Benchmark for Mg3V2O8 (Cmce)

Static dielectric constant
- calculated, r²SCAN: 8.96
- calculated, r²SCAN+rVV10: 8.8
- calculated, PBEsol: 9.394
- calculated, r²SCAN0: 8.7
- lab: 9.59 (polycrystal, microwave measurement at 13.69 GHz)
- lab: 9.4 (ceramic, microwave frequency)
- lab: 9.1 (orthorhombic, ceramic, microwave frequency, sintered at 1050 C)

Band gap
- calculated, PBEsol+U: 3.62 eV
- calculated, r²SCAN+rVV10: 3.73 eV
- calculated, r²SCAN+D3(BJ): 3.72 eV
- calculated, DD-PBE0: 5.80 eV
- calculated, mBJ: 3.88 eV
- calculated, DSH: 6.80 eV
- calculated, DD-r²SCANH: 6.30 eV
- calculated, PBEsol: 3.35 eV
- calculated, PBE0: 5.74 eV
- calculated, mTASK: 4.28 eV
- calculated, HSE06: 4.96 eV
- calculated, LDA: 3.29 eV
- calculated, GW (G0W0 from r²SCAN): 5.87 eV
- calculated, r²SCAN: 3.72 eV
- lab: 3.85 eV (optical gap, fundamental absorption boundary, optical absorption)

Density
- calculated, r²SCAN: 3.52 g/cm³
- calculated, HSE06: 3.51 g/cm³
- calculated, PBEsol: 3.51 g/cm³
- calculated, derived from the RPA on the volume (on r²SCAN's orbitals): 3.494 g/cm³
- calculated, HSEsol: 3.6 g/cm³
- calculated, r²SCAN+U: 3.51 g/cm³
- calculated, r²SCAN0: 3.59 g/cm³
- calculated, r²SCAN+U+rVV10: 3.55 g/cm³
- calculated, r²SCAN+rVV10: 3.55 g/cm³
- lab: 3.473 g/cm³ (orthorhombic, calculated from X-ray cell)